Simulation summary

At the r²SCAN level, Ag2Pd5Th (I4/mmm) shows a density of 11.81 g/cm³, an energy above competing phases of -15 meV/atom, a cohesive energy of 4.58 eV/atom and a states at Fermi level of 0.20 per eV per atom.
At the r2SCAN, of the electrons alone, at long wavelengths level, Cu2Al2Te3S (C2) shows a birefringence of 0.015 and a refractive index of 2.840.
According to r2SCAN+rVV10, Sr2InGe (P21/m) has a magnetic moment of 0.00 μB per atom.
According to r²SCAN, In4Sb2S9 (P-3c1) has a computed band gap of 1.14 eV.
At the r²SCAN level, Cu6Fe2S12Sn3Zn (I-4) shows a density of 4.55 g/cm³, an energy above competing phases of 20 meV/atom and a cohesive energy of 3.80 eV/atom.
According to GW (G0W0@r2SCAN), GaO3Si (P-31m) (start: r²SCAN) has a computed band gap of 6.68 eV.
At the r²SCAN level, B2MnTi2 (P4/mbm) shows a lowest plasma frequency of any direction of 2.52 eV, a highest plasma frequency of any direction of 4.48 eV, a plasma frequency along a of 2.52 eV, a plasma frequency along b of 2.52 eV, a plasma frequency along c of 4.48 eV and a root-mean-square Fermi velocity of 4.16 10⁵ m/s.
At the r²SCAN level, Y2HgO4 (P-3m1) (temperature: 300) shows a lattice thermal conductivity in its best direction at 300 K by the Boltzmann equation in r2SCAN of 7.02 W/(m K), a mean lattice thermal conductivity with one isotope of each element at 300 K by the Boltzmann equation in r2SCAN of 6.67 W/(m K), a share of the heat-carrying phonons' scattering that is by four-phonon collisions at 300 K by the Boltzmann equation in r2SCAN of 5.7 %, a free path beyond which half of the heat is carried at 300 K by the Boltzmann equation in r2SCAN of 47.6 nm, a lattice thermal conductivity along a at 300 K by the Boltzmann equation in r2SCAN of 7.02 W/(m K) and a lattice thermal conductivity along b at 300 K by the Boltzmann equation in r2SCAN of 7.02 W/(m K).
According to r²SCAN, O4SnZr (Cmmm) (temperature: 300, carriers: electrons, doping: 19) has a mobility of electrons at 300 K by AMSET along the second-best axis of 150 cm²/(V s), a share of polar phonons in the pure crystal's scattering of electrons at 300 K of 97 %, a rate at which polar phonons scatter electrons in the pure crystal at 300 K of 28.4 per ps, a mobility with 10¹⁹ electrons per cm³ at 300 K by AMSET of 123 cm²/(V s), a conductivity with 10¹⁹ electrons per cm³ at 300 K by AMSET of 196 S/cm and a peak power factor with electrons at 300 K by AMSET along the best axis of 4.6 μW/(cm K²).
At the r2SCAN, from the optical spectrum level, Na2HgPb (Cmcm) shows a plasma energy of the free electrons of 2.58 eV.
At the r2SCANh level, InGaN2 (I-42d) shows a computed band gap of 1.43 eV. In the lab, In0.5Ga0.5N (alloy, wurtzite, P63mc) shows a band gap of 1.75 eV (film, 295 K, optical absorption).
At the HSE level, Mg2SnGeP4 (I-4) shows a computed least direct gap of 2.24 eV.
At the r2SCAN+rVV10 level, In4SbTe3(100) (Pm-3m) shows a surface energy of 0.40 J/m².
At the r²SCAN level, BBaF2GaO3 (P63/m) shows a formation energy of -3.06 eV per atom.
According to r2SCAN+D4, iodine oxide trifluoride (P212121) (remark: with a line 89% as strong at 732 cm⁻¹) has a frequency of the strongest Raman line of 610 cm⁻¹.
At the r²SCAN level, SrTa4O6 (P4/mmm) shows a magnetic moment of 0.00 μB per atom.
At the r2SCANh level, BeO3Zn2 (Cmc21) shows a computed least direct gap of 3.64 eV, a density of 5.32 g/cm³ and an energy above competing phases of 22 meV/atom.
At the r2SCAN+DMFT at 600 K with no U on the anions level, N3OTi4 (Pm-3m) shows a weight of the conductivity under 0.5 eV by DMFT, as a share of the bands' of 86 %, a daylight transmittance of a metal's 10 nm film by DMFT of 64 %, a solar absorptance of a flat surface by DMFT of 21.7 %, an absorption coefficient at 5000 nm by DMFT of 69.0 per μm, a reflectance at 5000 nm by DMFT of 97 % and a paramagnet's gap in DMFT's optics of 0.0 eV.
According to r²SCAN, C36 Fe2Zr (P63/mmc) has a formation energy of -0.20 eV per atom. When Fe2Zr (Fd-3m) is measured, the formation enthalpy is -75 kJ/mol (give or take 0.021, at 298 K, from a review of thermodynamic studies).
According to HSE, ordered Ga0.875Al0.125N (P3m1) (window: 100 450) has a strongest Raman line between 100 and 450 cm⁻¹ in HSE06 of 145 cm⁻¹, a scattering efficiency of the strongest Raman line between 100 and 450 cm⁻¹ in HSE06 of 5.7 10⁻⁹ per cm and steradian, a scattering efficiency of all the Raman lines between 100 and 450 cm⁻¹, longitudinal ones aside, in HSE06 of 12.8 10⁻⁹ per cm and steradian, a share of the strongest Raman line between 100 and 450 cm⁻¹ in the spectrum's area, in HSE06 of 5 % and a highest vibration at Γ, without the longitudinal shift, in HSE06 of 725 cm⁻¹.
At the GGA-PBEsol level, AgLaNi (Cmcm) shows a bulk modulus of 76 GPa.
According to r²SCAN, beta-gallium oxyhydroxide has a formation energy of -1.71 eV per atom. In the lab, GaO(OH) (Pnma) shows a formation enthalpy of -705.1 kJ/mol, or -1.827 eV/atom (powder, from solubility measurements and heat-capacity entropy).
According to HSE, CdCu2GeSSe3 (Cm) has a computed least direct gap of 1.05 eV and a computed band gap with spin-orbit coupling of 1.01 eV.
According to HSE, rock-salt scandium arsenide (Fm-3m) (temperature: 300, grain: 20) has a share of the heat-carrying phonons' scattering that is by four-phonon collisions at 300 K by the Boltzmann equation in HSE06 of 13.5 % and a free path beyond which half of the heat is carried at 300 K by the Boltzmann equation in HSE06 of 44.3 nm.
At the r²SCAN level, CuO4Ru (Cmmm) shows a bulk modulus of 205 GPa.
According to r²SCAN, Er9Fe10Ge10(001) (Immm) has a surface energy of 1.49 J/m².
At the r2SCAN+rVV10 level, InSe2Y(0001) (R-3m) shows a surface energy of 0.23 J/m².
At the linear response in r2SCAN level, HoNiC2 (Amm2) shows an electron-phonon coupling λ of 0.58.
According to HSE, AgGa2AsSe2 (I-4m2) has a volume of 24.4 Å³ per atom.
According to r2SCAN+rVV10, Sc2Te(101) (Pnma) has a surface energy of 1.16 J/m².
According to r2SCAN+rVV10, gray As (R-3m) has a bulk modulus of 43 GPa. Measurements on it find a bulk modulus of 59 GPa.
At the r²SCAN level, AsCdLaO (P4/nmm) shows a lattice thermal conductivity along a at 300 K by the Boltzmann equation in r2SCAN of 4.52 W/(m K), a lattice thermal conductivity along b at 300 K by the Boltzmann equation in r2SCAN of 4.52 W/(m K), a lattice thermal conductivity along c at 300 K by the Boltzmann equation in r2SCAN of 2.19 W/(m K), a free path beyond which half of the heat is carried at 300 K by the Boltzmann equation in r2SCAN of 19.6 nm, a mean lattice thermal conductivity with one isotope of each element at 300 K by the Boltzmann equation in r2SCAN of 3.76 W/(m K) and a share of the heat-carrying phonons' scattering that is by four-phonon collisions at 300 K by the Boltzmann equation in r2SCAN of 7.2 %.